DFT results

Crystal & Space group & System & Method & Remark & Calculated E$_g$ (direct) [eV] & lab value \\
\hline
GaIn$_4$P$_5$ & #44 & - & GGA-PBEsol & - & 0.675 & Ga0.2In0.8P (alloy, F-43m): band gap = 1.54 eV (single crystal, 300 K, direct, absorption) \\
CuPt-ordered Ga$_2$PAs & - & - & GGA-PBEsol & - & 0.954 & GaP0.5As0.5 (alloy, F-43m): smallest direct gap = 2.04 eV (polycrystal, 1e+17 carriers per cm³, 300 K, electroreflectance) \\
Al$_2$Ge$_2$O$_7$ & #15 & - & r2SCAN+rVV10 & - & 4.204 & - \\
wurtzite ZnTe & P63mc & (10-10) surface, 11.1 Å film & GLLB-SC & - & 2.802 & ZnTe (P63mc): band gap = 2.3 eV (nanostructure, micro-photoluminescence of single nanowires at room temperature) \\
YCl3 & C2/m & sheet, 2 layers & GGA-PBE & - & 4.823 & - \\
MoWTe$_4$ & #12 & - & GLLB-SC & - & 1.321 & - \\
MoSeTe & P3m1 & - & HSE06@PBE & - & 1.315 & - \\
AlIn$_2$P$_3$ & #156 & - & HSE06@PBE & - & 2.015 & - \\
YTaO4 & P2/c & (010) surface, 16.1 Å film & PBE0@PBE & - & 7.043 & bulk YTaO4 (C2/c): optical gap = 5.0 eV (single crystal, absorption edge from Tauc plots of polarized transmittance) \\
gold(I) bromide & #138 & atomically thin sheet, 4 layers thick & LDA & - & 1.449 & - \\
B$_2$NP(11$\bar{2}$0) surface & #160 & thickness t = 5.8 Å & HSE03 & doubtful: the cells may differ in a second way, such as a distortion that only some of them made, so their differences needn't come from the stated change & 1.821 & - \\
R-niobium pentoxide(100) surface & #12 & thickness t = 12.9 Å & HSE06@PBE & - & 4.348 & bulk Nb2O5 (orthorhombic, Pbam): band gap = 3.5 eV \\
Zn$_2$MgS$_3$ & - & slab model of the (010) surface, thickness ≈ 12 Å, indexed as {110} in the underlying cubic cell, Te substituted for the outermost S & LDA & - & 1.098 & - \\
SnGeS$_2$ & #26 & atomically thin sheet, 5 layers thick & GLLB-SC & - & 0.927 & - \\
α-cesium chloride & - & - & r²SCAN & - & 5.908 & band gap = 8.3 eV \\
GaAl4As5 & Imm2 & (100) surface, 4.1 Å film & HSE06@PBE & - & 2.565 & - \\